Ba3GeS5 (Pnma): calculated and measured properties

Volume: expt.: 27.49 Å³/atom (296 K, diffraction) | calculated: PBE0 27.92 Å³/atom; revTPSS 27.61 Å³/atom; DFT (r2SCAN) 28.01 Å³/atom; DFT (PBEsol) 26.65 Å³/atom; AM05 27.19 Å³/atom; BLYP 30.42 Å³/atom; revPBE+D3 26.97 Å³/atom; rev-vdW-DF2 27.31 Å³/atom; DFT (PBE) 28.34 Å³/atom; LAK 28.93 Å³/atom; hybrid DFT (HSE06) 27.94 Å³/atom; DFT (LDA) 25.73 Å³/atom; vdW-DF2 30.14 Å³/atom; r²SCAN-L 27.75 Å³/atom
Density: expt.: 4.329 g/cm³ (orthorhombic, single crystal, calculated from lattice parameters, X-ray) | calculated: r²SCAN+rVV10 4.34 g/cm³
Band gap: expt.: 3.0 eV (orthorhombic, single crystal) | calculated: r²SCAN+D3 2.53 eV; PBE0 3.94 eV; PBE+D3 2.06 eV; r²SCAN0, on the r²SCAN+rVV10 structure 4.12 eV; HISS, on the r²SCAN+rVV10 structure 3.62 eV; DFT (PBEsol) 2.03 eV; BEEF-vdW 2.11 eV; G0W0 from HSE06, on the r²SCAN+rVV10 structure 4.03 eV; DFT (r2SCAN) 2.52 eV; CAM-B3LYP, on the r²SCAN+rVV10 structure 5.98 eV; DFT (LDA) 1.99 eV; PBEsol-1/2, on the r²SCAN+rVV10 structure 2.49 eV; G0W0 from r²SCAN, on the r²SCAN+rVV10 structure 3.82 eV; vdW-DF2 1.73 eV